Simulation summary

We ran HSEsol on rhombohedral potassium silver iodide KAg2I3 [R3m] and found that its calculated least direct gap is 1.44 eV, its density is 4.75 g/cm³ and its energy above competing phases is 42 meV/atom.
When Hf3ZrO8 [P1] is calculated with r2SCAN, the density is 9.00 g/cm³, the energy above competing phases is 0 meV/atom and the cohesive energy is 7.75 eV/atom.
When orthorhombic U4B3C5 [Pmm2] is calculated with r2SCAN (remark: the magnetic order is undecided), the largest atomic moment is 1.13 μB, the magnetisation is 0.23 T, the size of the spin polarisation at Fermi level is 32 % and the lead of parallel spins over the best other order is -7 meV per magnetic atom.
We ran r2SCAN on triclinic cesium lead bismuth fluoride CsPbBiF6 [P-1] (treated as non-magnetic) and found that its volume is 19.2 Å³ per atom.
We ran HSE06 on Rb2KYF6 [Fm-3m] and found that its net magnetic moment is 0.00 μB per atom.
When tetragonal thallium mercury gold oxide TlHg2AuO4 [I4/m] is calculated with rev-vdW-DF2, the density is 9.71 g/cm³ and the energy above competing phases is 119 meV/atom.
When tetragonal silver rhodium fluoride AgRhF4 [P-421m] is calculated with r2SCAN+rVV10, the volume is 14.2 Å³ per atom.
We ran r2SCAN on trigonal Gd-Rh-Pb compound GdRh3Pb2 [P-3m1] and found that its formation energy is -0.38 eV per atom.
We ran r2SCAN on tetragonal V-Mo-Mn compound VMoMn [I4mm] and found that its volume is 14.2 Å³ per atom.
When triclinic silver palladium fluoride AgPdF6 [P-1] is calculated with PBE, the formation energy is -1.23 eV per atom.
When trigonal rubidium lutetium cadmium fluoride RbLuCdF6 [P-3] is calculated with r2SCAN, the volume is 14.3 Å³ per atom.
When monoclinic Li2Ba2BeSi5O14 [Cc] is calculated with r2SCAN, the volume is 12.1 Å³ per atom.
We ran r2SCAN+U on monoclinic calcium thorium molybdenum oxide Ca2ThMoO6 [P21] and found that its formation energy is -3.18 eV per atom.
We ran r2SCAN on tetragonal Lu-Rh-In compound LuRhIn5 [P4/mmm] and found that its bulk modulus is 81 GPa.
We ran HSE06 on orthorhombic cesium antimonide CsSb [P212121] and found that its calculated least direct gap is 1.11 eV. As measured, it has a band gap of 0.8 eV.
When BaAu2Ge2 [I4/mmm] is calculated with r2SCAN, the formation energy is -0.49 eV per atom.
When rhombohedral Li-Ba-Pt compound Li14Ba2Pt3 [R32] is calculated with r2SCAN, the formation energy is -0.26 eV per atom.
We ran PBE on cubic gadolinium hydride GdH2 [Fm-3m] and found that its volume is 12.4 Å³ per atom. Experimentally, GdH2 (Fm-3m) has a volume of 12.43 Å³/atom (diffraction).
We ran r2SCAN+rVV10 on orthorhombic (NH4)2(Br2)Br2 [Cmce] and found that its formation energy is -0.50 eV per atom.
When monoclinic lithium nickel titanium oxide Li3Ni3TiO8 [C2/m] is calculated with r2SCAN+U, the largest atomic moment is 1.66 μB, the magnetisation is 0.25 T and the lead of parallel spins over the best other order is 4 meV per magnetic atom.
We ran r2SCAN on monoclinic samarium gold germanide SmAu2Ge2 [P21/m] and found that its formation energy is -0.56 eV per atom.
When orthorhombic KCoIO6 [Ama2] is calculated with r2SCAN+U, the calculated band gap is 1.80 eV.
When monoclinic V5C3H2 [C2/m] is calculated with r2SCAN, the bulk modulus is 248 GPa.
When hexagonal HfTaCo6Be2B2 [P6/mmm] is calculated with r2SCAN, the density is 10.06 g/cm³, the energy above competing phases is 75 meV/atom, the cohesive energy is 5.53 eV/atom and the states at Fermi level is 0.48 per eV per atom.